Relaxed structures from a DFT study of interstitial Au in HfSiO4 (I41/amd)

They can include metastable forms and reference structures, such as a clean host or a free molecule. Learned potentials proposed many of the starting structures, and made any amorphous part.

A periodic cell (AuHf16O64Si16, charge -4, net moment 1 μB), relaxed in DD-RSH-CAM:
97
Lattice="6.5812 -6.5812 5.9708 6.5812 6.5812 5.9708 -6.5812 -6.5812 5.9708" pbc="T T T"
Au 1.646 0.303 1.496
O 1.204 -2.005 2.727
O -1.193 -1.651 2.663
Hf 3.262 1.689 3.612
Si 0.013 -1.72 3.746
O 3.259 -2.783 4.104
O 3.295 -0.393 4.103
O 0.05 -0.479 4.776
O -0.035 -2.881 4.873
Si 3.283 -1.598 5.189
Hf 0.124 -4.964 5.299
O 4.498 -4.546 5.348
O -2.015 -4.93 5.531
O -4.346 -4.668 5.517
O 2.26 -5.008 5.668
O 2.091 1.627 5.652
O 4.535 1.586 5.781
O 2.086 -1.66 6.283
O 4.486 -1.597 6.27
Si 3.648 -5.024 6.708
Hf -0.006 -1.679 6.729
Hf 6.587 -1.633 6.703
Si 3.272 1.615 6.742
Hf 6.565 4.841 6.738
Si -3.115 -4.955 6.766
O 5.293 -5.666 7.049
O 0.174 -6.173 7.098
O 6.616 2.792 7.137
O -0.113 -3.77 7.161
O 6.525 -3.603 7.184
O 6.65 0.402 7.167
O -3.231 -3.601 7.734
O 3.115 -6.174 7.826
O 3.401 -3.771 7.763
O 3.243 0.402 7.815
O 3.259 2.838 7.804
O -2.003 -5.667 7.873
Hf -3.271 -8.322 8.182
Hf 3.288 -8.212 8.216
Si -0.357 -5.023 8.218
Si 6.406 -4.951 8.161
Hf 3.297 -1.681 8.195
Si 6.607 1.608 8.23
O -1.168 -8.257 8.611
O 1.228 -8.251 8.642
O 1.204 -1.664 8.641
O 5.362 -1.595 8.631
O -1.196 -1.598 8.652
O 7.788 -1.626 8.652
O 5.38 1.627 9.241
O 1.03 -5.006 9.256
O 7.795 1.631 9.327
O 5.303 -4.93 9.393
O 7.63 -4.652 9.416
Hf 3.167 -4.966 9.626
O -1.211 -4.551 9.578
Si 0.019 -8.228 9.699
Si 0.006 -1.6 9.733
Si 6.567 -1.633 9.701
Hf 3.305 1.663 9.732
Hf 9.895 1.684 9.701
O 3.331 -2.883 10.048
O 3.369 -9.375 10.081
O 3.279 -7.005 10.133
O 9.833 -2.828 10.115
O 3.239 -0.482 10.149
O 9.915 -0.429 10.142
O 0.04 -9.411 10.777
O -0.042 -7.011 10.755
O 0.027 -2.784 10.82
O 6.498 -2.789 10.819
O -0.004 -0.395 10.819
O 6.594 -0.421 10.76
Si 3.304 -8.214 11.194
Hf -0.022 -4.899 11.195
Hf 6.567 -4.914 11.165
Si 3.277 -1.725 11.178
Si 9.854 -1.647 11.196
Hf 0.02 -11.473 11.303
O 2.078 -4.954 11.569
O 4.493 -4.954 11.655
O 2.084 -8.206 12.244
O 2.089 -2.028 12.194
O 4.511 -8.175 12.263
O 8.645 -1.671 12.253
O 11.04 -1.677 12.283
O 4.483 -1.65 12.262
Si 3.266 -4.973 12.666
Hf 6.585 -1.629 12.68
O 6.629 -6.179 13.085
O 6.614 -3.743 13.094
O 3.225 -6.178 13.732
O 3.263 -3.79 13.761
Hf 3.285 -8.214 14.192
Si 6.603 -4.966 14.156
O 5.348 -4.994 15.129
O 7.785 -4.953 15.246

A periodic cell (AuHf16O64Si16, charge -5), relaxed in DD-RSH-CAM:
97
Lattice="6.5812 -6.5812 5.9708 6.5812 6.5812 5.9708 -6.5812 -6.5812 5.9708" pbc="T T T"
O -1.187 -1.654 2.663
O 1.202 -2.121 2.773
Hf 3.225 1.68 3.515
Si 0.013 -1.742 3.75
O 3.282 -2.785 4.119
O 3.289 -0.385 4.096
O 0.07 -0.487 4.766
O -0.07 -2.884 4.898
Si 3.283 -1.586 5.184
Hf 0.119 -4.965 5.314
O 4.521 -4.592 5.325
O -2.022 -4.937 5.524
O -4.337 -4.643 5.506
O 2.124 1.629 5.636
O 2.26 -4.994 5.675
O 4.606 1.578 5.895
O 2.084 -1.661 6.279
O 4.48 -1.57 6.274
Si 3.658 -5.023 6.696
Hf -0.008 -1.672 6.732
Hf 6.586 -1.61 6.697
Si 3.283 1.616 6.746
Si -3.134 -4.925 6.766
Hf 6.614 4.828 6.754
O 0.176 -6.173 7.11
O 5.293 -5.645 7.071
O 6.665 2.779 7.139
O -0.118 -3.766 7.175
O 6.458 -3.535 7.232
O 6.691 0.396 7.179
Au -4.935 -6.286 7.459
O 3.409 -3.765 7.748
O -3.163 -3.534 7.691
O 3.115 -6.173 7.815
O 3.209 0.406 7.829
O 3.233 2.84 7.814
O -2.002 -5.646 7.854
Hf -3.322 -8.334 8.165
Hf 3.295 -8.213 8.207
Si -0.366 -5.023 8.23
Si 6.428 -4.922 8.162
Hf 3.299 -1.673 8.193
Si 6.617 1.605 8.235
O -1.17 -8.258 8.608
O 1.229 -8.259 8.647
O 1.206 -1.664 8.645
O -1.19 -1.571 8.648
O 5.353 -1.546 8.644
O 7.786 -1.626 8.662
O 5.369 1.63 9.219
O 1.031 -4.994 9.251
O 5.312 -4.937 9.401
O 7.626 -4.637 9.423
O 7.782 1.61 9.357
Hf 3.172 -4.964 9.609
O -1.23 -4.594 9.601
Si 0.013 -8.241 9.701
Si 0.006 -1.589 9.738
Si 6.561 -1.623 9.706
Hf 3.296 1.661 9.727
Hf 9.893 1.684 9.694
O 3.363 -2.885 10.024
O 3.383 -9.368 10.08
O 3.282 -7.003 10.119
O 9.838 -2.832 10.104
O 9.911 -0.431 10.147
O 3.218 -0.489 10.16
O -0.038 -7.014 10.749
O 0.034 -9.415 10.791
O 0.006 -2.786 10.804
O 6.486 -2.785 10.818
O 0 -0.387 10.825
O 6.59 -0.42 10.775
Si 3.311 -8.205 11.19
Hf -0.022 -4.898 11.204
Hf 6.576 -4.918 11.169
Si 3.276 -1.745 11.175
Si 9.859 -1.658 11.195
Hf 0.064 -11.486 11.409
O 2.091 -4.975 11.538
O 4.503 -4.95 11.677
O 2.09 -2.142 12.148
O 2.086 -8.206 12.234
O 8.643 -1.678 12.249
O 4.519 -8.126 12.251
O 4.477 -1.655 12.262
O 11.043 -1.676 12.287
Si 3.255 -4.976 12.661
Hf 6.578 -1.631 12.686
O 6.663 -6.175 13.069
O 6.639 -3.741 13.084
O 3.183 -6.184 13.718
O 3.211 -3.803 13.759
Hf 3.285 -8.192 14.2
Si 6.591 -4.965 14.151
O 5.27 -5.002 15.008
O 7.75 -4.951 15.262

A periodic cell (AuHf16O64Si16, charge +3, net moment 2 μB), relaxed in DD-RSH-CAM with forces of up to 0.19 eV/Å left:
97
Lattice="6.5812 -6.5812 5.9708 6.5812 6.5812 5.9708 -6.5812 -6.5812 5.9708" pbc="T T T"
Au 1.644 0.13 1.498
O -1.205 -1.717 2.644
O 1.228 -1.625 2.672
Si -0.035 -1.635 3.752
Hf 3.397 1.691 3.788
O 3.303 -0.451 4.103
O 3.333 -2.863 4.171
O 0.036 -2.84 4.802
O -0.028 -0.402 4.781
Hf 0.039 -4.935 5.208
Si 3.291 -1.625 5.231
O -2.039 -4.811 5.54
O 2.076 -4.944 5.648
O 4.457 -4.938 5.624
O 2.083 1.635 5.582
O 4.493 1.651 5.644
O -4.497 -4.988 5.898
O 2.08 -1.629 6.292
O 4.495 -1.61 6.299
Hf 6.377 4.763 6.639
Si 3.269 -4.935 6.732
Si -3.076 -4.8 6.715
Hf 0.001 -1.651 6.739
Hf 6.579 -1.623 6.726
Si 3.262 1.643 6.698
O -0.019 -6.138 7.132
O -0.003 -3.727 7.14
O 6.449 -3.701 7.091
O 6.597 0.427 7.121
O 6.59 2.812 7.117
O 6.204 -6.111 7.199
O -2.918 -6.111 7.741
O 3.305 -6.138 7.807
O -3.162 -3.7 7.847
O 3.289 -3.727 7.798
O 3.266 0.447 7.782
O 3.263 2.848 7.775
Hf 3.263 -8.215 8.231
Si 0.017 -4.934 8.206
Si 6.363 -4.799 8.224
Hf 3.285 -1.651 8.202
Si 6.593 1.611 8.202
Hf -3.092 -8.399 8.297
O -1.137 -8.269 8.647
O 1.233 -8.208 8.628
O 5.362 -1.656 8.642
O 7.775 -1.665 8.623
O -1.21 -1.61 8.639
O 1.206 -1.629 8.646
O 7.784 -4.988 9.04
O 5.382 1.633 9.246
O -1.17 -4.939 9.314
O 1.211 -4.945 9.29
O 7.788 1.643 9.284
O 5.325 -4.81 9.399
Hf 3.335 1.65 9.62
Si 0.066 -8.232 9.722
Hf 3.247 -4.933 9.731
Si 6.576 -1.656 9.707
Si -0.005 -1.625 9.707
Hf 9.847 1.604 9.729
O 3.247 -9.452 10.129
O 3.303 -7.03 10.127
O 9.83 -2.857 10.132
O 3.25 -2.841 10.137
O 9.845 -0.446 10.127
O 3.314 -0.402 10.158
O 0.037 -9.438 10.778
O 0.023 -7.028 10.783
O -0.046 -2.863 10.767
O 6.62 -2.871 10.78
O -0.017 -0.451 10.835
O 6.564 -0.449 10.782
Hf -0.111 -11.473 11.15
Si 3.291 -8.237 11.202
Hf 0.02 -4.976 11.18
Si 9.801 -1.65 11.187
Si 3.321 -1.635 11.187
Hf 6.533 -4.93 11.288
O 2.079 -4.939 11.626
O 4.485 -4.949 11.664
O 2.093 -8.246 12.286
O 4.505 -8.236 12.267
O 4.492 -1.717 12.294
O 11.004 -1.688 12.262
O 2.057 -1.625 12.267
O 8.634 -1.626 12.281
Si 3.274 -4.97 12.707
Hf 6.605 -1.634 12.676
O 6.601 -6.134 13.127
O 6.605 -3.734 13.135
O 3.27 -6.154 13.788
O 3.277 -3.769 13.793
Hf 3.288 -8.204 14.186
Si 6.606 -4.938 14.212
O 5.374 -4.929 15.266
O 7.785 -4.946 15.328

A periodic cell (AuHf16O64Si16, charge -5, net moment 2 μB), relaxed in DD-RSH-CAM with forces of up to 0.12 eV/Å left:
97
Lattice="6.5812 -6.5812 5.9708 6.5812 6.5812 5.9708 -6.5812 -6.5812 5.9708" pbc="T T T"
O 1.212 -2.051 2.73
O -1.188 -1.651 2.656
Hf 3.218 1.658 3.572
Si 0.027 -1.703 3.732
O 3.273 -2.787 4.112
O 3.34 -0.401 4.134
O 0.06 -0.473 4.779
O -0.036 -2.867 4.87
Si 3.301 -1.611 5.202
Hf 0.127 -4.955 5.299
O 4.517 -4.58 5.332
O -1.999 -4.939 5.514
O -4.316 -4.556 5.473
O 2.116 1.613 5.639
O 2.266 -4.998 5.673
O 4.585 1.579 5.858
O 2.095 -1.672 6.287
O 4.493 -1.612 6.293
Si -3.132 -4.991 6.727
Si 3.667 -5.029 6.701
Hf -0.004 -1.678 6.72
Hf 6.591 -1.654 6.712
Si 3.281 1.609 6.743
Hf 6.575 4.877 6.736
O 0.175 -6.172 7.103
O 5.301 -5.681 7.058
O 6.637 2.801 7.13
O -0.124 -3.773 7.162
O 6.523 -3.619 7.21
O 6.68 0.395 7.175
Au -4.933 -6.256 7.463
O -3.232 -3.619 7.714
O 3.115 -6.172 7.822
O 3.414 -3.773 7.763
O 3.222 0.398 7.819
O 3.231 2.836 7.803
O -2.01 -5.68 7.867
Hf -3.285 -8.287 8.19
Hf 3.295 -8.206 8.206
Si -0.376 -5.029 8.223
Si 6.422 -4.99 8.199
Hf 3.295 -1.679 8.205
Si 6.612 1.617 8.221
O -1.161 -8.264 8.617
O 1.196 -1.673 8.639
O -1.202 -1.613 8.632
O 5.36 -1.587 8.641
O 1.232 -8.253 8.65
O 7.783 -1.635 8.657
O 5.371 1.637 9.213
O 1.025 -4.997 9.251
O 7.787 1.634 9.337
O 5.29 -4.939 9.412
O 7.608 -4.556 9.452
Hf 3.164 -4.955 9.626
O -1.226 -4.58 9.592
Si 0.022 -8.236 9.711
Si -0.01 -1.611 9.723
Si 6.563 -1.629 9.71
Hf 3.3 1.681 9.723
Hf 9.898 1.683 9.692
O 3.407 -9.348 10.053
O 3.273 -6.991 10.136
O 3.326 -2.867 10.055
O 9.83 -2.83 10.1
O 3.231 -0.473 10.145
O 9.907 -0.432 10.136
O 0.042 -9.411 10.796
O -0.035 -7.013 10.76
O 0.018 -2.787 10.813
O 6.466 -2.766 10.843
O -0.049 -0.401 10.791
O 6.599 -0.41 10.759
Si 3.309 -8.21 11.186
Hf -0.025 -4.898 11.204
Hf 6.571 -4.901 11.173
Si 3.264 -1.702 11.192
Si 9.85 -1.654 11.185
Hf 0.072 -11.505 11.352
O 2.085 -4.948 11.559
O 4.501 -4.944 11.683
O 2.09 -8.216 12.238
O 2.078 -2.05 12.194
O 8.64 -1.672 12.246
O 4.512 -8.168 12.255
O 11.033 -1.683 12.278
O 4.478 -1.65 12.269
Si 3.26 -4.964 12.675
Hf 6.577 -1.626 12.69
O 6.651 -6.183 13.077
O 6.642 -3.745 13.092
O 3.191 -6.186 13.721
O 3.235 -3.78 13.765
Hf 3.281 -8.234 14.184
Si 6.591 -4.972 14.153
O 5.287 -5.001 15.037
O 7.757 -4.967 15.257

A periodic cell (AuHf16O64Si16, net moment 1 μB), relaxed in HSE06 with forces of up to 0.11 eV/Å left:
97
Lattice="6.5812 -6.5812 5.9708 6.5812 6.5812 5.9708 -6.5812 -6.5812 5.9708" pbc="T T T"
O 1.195 -1.597 2.612
O -1.201 -1.652 2.651
Si 0.011 -1.637 3.724
Hf 3.29 1.63 3.729
O 3.279 -0.462 4.132
O 2.841 -2.896 4.256
O 0.011 -2.846 4.801
O 0.007 -0.422 4.785
Hf -0.014 -4.921 5.227
Si 3.231 -1.651 5.239
O -4.498 -4.961 5.642
O 2.066 -5.032 5.645
O 4.498 -5.04 5.644
O -2.08 -4.938 5.646
O 2.08 1.647 5.628
O 4.496 1.631 5.64
O 4.495 -1.681 6.274
O 2.073 -1.557 6.364
Si 3.285 -4.975 6.715
Si -3.289 -4.933 6.715
Hf 0.009 -1.635 6.716
Hf 6.624 -1.622 6.728
Si 3.282 1.637 6.715
Hf 6.586 4.94 6.715
O 0.053 -6.085 7.07
O 6.584 -6.139 7.139
O 0.003 -3.693 7.13
O 6.553 -3.728 7.113
O 6.547 0.444 7.144
O 6.572 2.867 7.14
O 3.3 -6.163 7.814
O -3.316 -6.141 7.789
O -3.294 -3.724 7.785
O 3.273 -3.737 7.764
O 3.293 0.436 7.804
O 3.279 2.852 7.789
Hf -3.336 -8.191 8.179
Hf 3.329 -8.236 8.204
Si 0.001 -4.915 8.195
Si 6.569 -4.921 8.213
Hf 3.294 -1.652 8.207
Si 6.532 1.651 8.209
O -1.058 -7.774 8.534
O 1.297 -8.169 8.583
O 5.367 -1.653 8.617
O 7.789 -1.664 8.629
O -1.203 -1.631 8.631
O 1.222 -1.636 8.647
O -1.215 -4.914 9.268
O 1.208 -4.926 9.273
O 5.36 -4.927 9.29
O 7.789 -4.915 9.278
O 7.729 1.604 9.297
O 5.332 1.672 9.288
Au -1.535 -9.729 9.685
Si 0.148 -8.081 9.7
Hf 3.281 -4.945 9.7
Si 6.571 -1.654 9.7
Si 0.007 -1.633 9.707
Hf 9.75 1.526 9.702
Hf 3.276 1.646 9.701
O 3.312 -9.442 10.133
O 3.303 -7.017 10.128
O 3.299 -2.866 10.111
O 9.896 -2.894 10.113
O 9.835 -0.495 10.105
O 3.313 -0.437 10.124
O 0.065 -6.935 10.822
O 6.573 -2.858 10.783
O -0.008 -2.846 10.779
O 0.046 -0.448 10.817
O 6.56 -0.437 10.772
O 0.427 -9.299 10.863
Hf 0.033 -11.558 11.222
Si 3.311 -8.225 11.206
Hf -0.011 -4.898 11.195
Hf 6.574 -4.93 11.195
Si 3.306 -1.657 11.189
Si 9.878 -1.693 11.192
O 4.488 -4.95 11.637
O 2.062 -4.932 11.585
O 2.137 -8.178 12.327
O 4.531 -8.222 12.272
O 4.498 -1.674 12.291
O 8.671 -1.677 12.256
O 11.094 -1.654 12.26
O 2.085 -1.641 12.259
Si 3.249 -4.942 12.685
Hf 6.607 -1.598 12.673
O 6.663 -6.151 13.041
O 6.547 -3.728 13.127
O 3.202 -6.16 13.758
O 3.169 -3.731 13.755
Hf 3.304 -8.24 14.174
Si 6.58 -4.991 14.162
O 5.34 -5.359 15.16
O 7.767 -4.94 15.269

A periodic cell (AuHf16O64Si16, net moment 1 μB), relaxed in DD-RSH-CAM with forces of up to 0.12 eV/Å left:
97
Lattice="6.5812 -6.5812 5.9708 6.5812 6.5812 5.9708 -6.5812 -6.5812 5.9708" pbc="T T T"
O 1.181 -1.599 2.612
O -1.196 -1.652 2.655
Si 0.008 -1.64 3.727
Hf 3.292 1.639 3.73
O 3.29 -0.449 4.135
O 2.853 -2.834 4.226
O 0.003 -2.84 4.802
O 0.01 -0.43 4.778
Hf -0.013 -4.926 5.232
Si 3.219 -1.628 5.242
O -4.494 -4.955 5.645
O -2.089 -4.937 5.65
O 4.492 1.642 5.648
O 2.09 1.651 5.631
O 4.49 -5.097 5.672
O 2.073 -5.015 5.654
O 4.485 -1.669 6.264
O 2.076 -1.556 6.37
Si 3.284 -4.983 6.726
Si -3.292 -4.936 6.718
Hf 0.006 -1.641 6.716
Hf 6.622 -1.615 6.728
Si 3.284 1.64 6.719
Hf 6.581 4.937 6.72
O 0.025 -6.097 7.095
O 6.589 -6.139 7.149
O 0.007 -3.71 7.127
O 6.557 -3.734 7.099
O 6.555 0.45 7.156
O 6.57 2.861 7.151
O 3.286 -6.157 7.829
O -3.312 -6.14 7.789
O -3.293 -3.733 7.786
O 3.282 -3.744 7.767
O 3.294 0.444 7.804
O 3.279 2.846 7.793
Hf -3.358 -8.197 8.19
Hf 3.337 -8.235 8.204
Si 0 -4.915 8.2
Si 6.571 -4.915 8.207
Hf 3.295 -1.65 8.211
Si 6.539 1.651 8.219
O 1.31 -8.131 8.58
O -1.049 -7.892 8.596
O -1.193 -1.655 8.631
O 5.376 -1.654 8.621
O 7.78 -1.666 8.631
O 1.217 -1.637 8.654
O -1.209 -4.909 9.272
O 1.205 -4.914 9.27
O 5.37 -4.92 9.285
O 7.782 -4.91 9.275
O 7.727 1.622 9.304
O 5.34 1.666 9.292
Si 0.188 -8.029 9.703
Hf 3.283 -4.943 9.706
Si 6.572 -1.655 9.705
Si 0.006 -1.64 9.707
Hf 9.763 1.522 9.703
Hf 3.278 1.647 9.706
Au -1.515 -9.813 9.757
O 3.312 -9.432 10.136
O 3.304 -7.021 10.14
O 3.306 -2.855 10.122
O 9.893 -2.887 10.117
O 9.839 -0.507 10.102
O 3.313 -0.444 10.131
O 0.392 -9.235 10.822
O 0.074 -6.897 10.815
O 6.571 -2.851 10.79
O -0.005 -2.84 10.784
O 0.048 -0.471 10.827
O 6.563 -0.446 10.778
Hf 0.027 -11.597 11.217
Si 3.311 -8.225 11.21
Hf -0.008 -4.881 11.208
Hf 6.579 -4.934 11.196
Si 3.309 -1.653 11.199
Si 9.875 -1.692 11.192
O 4.486 -4.95 11.64
O 2.073 -4.922 11.59
O 2.138 -8.19 12.324
O 4.521 -8.222 12.277
O 4.493 -1.664 12.303
O 8.673 -1.676 12.253
O 11.084 -1.66 12.261
O 2.093 -1.638 12.268
Si 3.254 -4.937 12.687
Hf 6.605 -1.614 12.682
O 6.683 -6.155 13.028
O 6.547 -3.748 13.147
O 3.188 -3.727 13.749
O 3.197 -6.151 13.753
Hf 3.303 -8.239 14.176
Si 6.584 -5.021 14.166
O 5.368 -5.441 15.145
O 7.766 -4.949 15.272

A periodic cell (AuHf16O64Si16, charge -2, atomic moments summing to 0.8 μB), relaxed in r2SCAN:
97
Lattice="6.5812 -6.5812 5.9708 6.5812 6.5812 5.9708 -6.5812 -6.5812 5.9708" pbc="T T T"
O -1.199 -1.642 2.659
O 1.234 -1.923 2.756
Hf 3.362 1.683 3.655
Si -0.007 -1.689 3.762
O 3.348 -0.425 4.098
O 3.362 -2.866 4.179
O 0.007 -0.424 4.783
O -0.068 -2.865 4.875
Hf 0.008 -4.94 5.246
Si 3.297 -1.608 5.217
O -2.07 -4.893 5.522
O 2.081 -4.892 5.609
O 4.49 -4.892 5.622
O -4.446 -4.678 5.574
O 2.042 1.624 5.649
O 4.499 1.57 5.733
O 2.055 -1.629 6.27
O 4.489 -1.603 6.324
Si 3.275 -4.921 6.704
Hf -0.022 -1.674 6.741
Hf 6.574 -1.596 6.706
Si 3.245 1.625 6.737
Hf 6.615 4.902 6.736
Si -3.126 -4.912 6.78
O 0.202 -6.158 7.08
O -0.124 -3.737 7.147
O 6.522 -3.629 7.137
O 6.563 2.833 7.136
O 6.245 -6.015 7.165
O 6.612 0.414 7.163
Au -4.629 -6.407 7.539
O 3.261 -6.142 7.776
O 3.229 -3.701 7.767
O -3.287 -3.593 7.766
O 3.222 0.421 7.842
O 3.265 2.863 7.8
O -1.978 -5.637 7.88
Hf -3.192 -8.396 8.23
Hf 3.317 -8.222 8.204
Si -0.326 -5.001 8.209
Hf 3.274 -1.636 8.224
Si 6.583 1.637 8.224
Si 6.41 -4.8 8.256
O -1.154 -8.248 8.607
O 1.201 -1.656 8.618
O 5.344 -1.615 8.637
O 7.781 -1.634 8.628
O 1.261 -8.221 8.651
O -1.225 -1.59 8.677
O 1.075 -5.005 9.249
O 5.219 -4.842 9.335
O 5.357 1.632 9.27
O 7.799 1.657 9.302
O 7.63 -4.752 9.354
O -1.176 -4.497 9.583
Si 0.038 -8.2 9.708
Hf 3.135 -4.937 9.667
Si 0.013 -1.6 9.734
Si 6.566 -1.634 9.705
Hf 9.875 1.631 9.731
Hf 3.274 1.672 9.736
O 3.349 -9.389 10.085
O 3.294 -6.982 10.109
O 3.337 -2.875 10.055
O 9.821 -2.842 10.128
O 9.859 -0.415 10.15
O 3.21 -0.457 10.189
O -0.013 -9.411 10.781
O -0.045 -6.979 10.772
O 0.06 -2.775 10.845
O 6.543 -2.82 10.816
O 0.069 -0.368 10.805
O 6.585 -0.41 10.764
Hf 0.026 -11.462 11.205
Si 3.294 -8.199 11.191
Hf -0.025 -4.871 11.221
Hf 6.549 -4.916 11.206
Si 3.285 -1.729 11.214
Si 9.87 -1.647 11.212
O 2.062 -4.959 11.6
O 4.493 -4.949 11.646
O 2.055 -8.184 12.24
O 4.499 -8.171 12.284
O 2.129 -2.142 12.255
O 8.657 -1.661 12.284
O 4.521 -1.647 12.284
O 11.083 -1.629 12.28
Si 3.272 -4.98 12.686
Hf 6.608 -1.606 12.684
O 6.564 -6.166 13.115
O 6.574 -3.717 13.11
O 3.244 -6.181 13.775
O 3.336 -3.816 13.826
Hf 3.275 -8.213 14.205
Si 6.573 -4.939 14.18
O 5.369 -4.945 15.276
O 7.784 -4.914 15.258
